Simulation summary

1. NiAs-type MnSb [P63/mmc], -1% biaxial strain in the (0001) plane: GGA-PBE strain normal to the (0001) plane 0.605 %
2. CaV2O6 [C2/m, monoclinic]: GGA-PBE calculated smallest direct gap 2.781 eV
3. TiMoRu2 [P4/mmm, tetragonal]: GGA-PBE volume 15 Å³ per atom
4. cubic LaAlO3 [Pm-3m, cubic], biaxially strained by +1.5% in the (111) plane: GW (G0W0@PBE) calculated band gap 4.6 eV; vs measured: unstrained LaAlO3 (perovskite, R-3c): band gap = 5.6 eV
5. FeCo2Ni [Pmm2, orthorhombic]: PET-OMat-S (machine-learned potential) bulk modulus 175 GPa
6. Zr3PtS8 [R-3m, rhombohedral], biaxially strained by -2% in the (11-20) plane: GGA-PBE calculated band gap 0.3 eV
7. Rb2KInF6 [Fm-3m]: GGA-PBE electron effective mass 0.56 electron masses
8. BaSrHfSnO6 [Pmmm, orthorhombic]: GGA-PBE electron effective mass 0.34 electron masses
9. GaAlO3 [Pmn21]: LDA calculated smallest direct gap 2.466 eV; vs measured: GaAlO3 (alloy, R-3c): band gap = 6.45 eV (film, XPS energy-loss onset)
10. SnPtS4 [P3m1]: GGA-PBE electron effective mass 0.55 electron masses
11. ZrSi7C8 [P3m1, trigonal]: LDA (remark: doubtful) electron effective mass 0.95 electron masses
12. SnHfO4 [Cmmm]: LDA lowest optical phonon at the zone centre (negative if imaginary) 118.0 cm⁻¹